Computed values

With PBE+U, we obtain for CaLaFe$_3$O$_7$ [Cmm2, orthorhombic] a mean atomic volume of 14.6 Å³ per atom. Calculations on an isolated sheet of InSbSeTe$_2$ with PBEsol (remark: doubtful) yield an ionization energy of 5.35 eV. Calculations on MgHg2PAs [P3m1] with LDA (remark: without LO-TO splitting) yield a maximum zone-center phonon frequency (no LO-TO splitting) of 210 cm-1. Calculations on cubic GeTe [Fm-3m] with optB88-vdW yield a ΔH$_f$ of -0.12 eV/atom. In the lab, GeTe (R3m) shows a formation enthalpy of -49.6 kJ/mol (at 298 K). With PBE, we obtain for WZrS3Se [P3m1] a calculated VBM–CBM gap of 0.00 eV. Calculations on Hf1 Nb1 O6 Pb2 [No. 107] (at 5 GPa) with optB88-vdW (remark: doubtful) yield a mean atomic volume of 13.7 Å³ per atom. With LDA, we obtain for MnCoS$_2$ [R-3m, rhombohedral] (-2% uniaxial strain along [0001]) a calculated VBM–CBM gap of 0.00 eV. With r2SCAN, we obtain for ZrPtS$_4$ [P2/m, monoclinic] (+1.5% biaxial strain in the (100) plane, other dimensions held) a hole effective mass (harmonic mean over directions) of 0.700 m₀.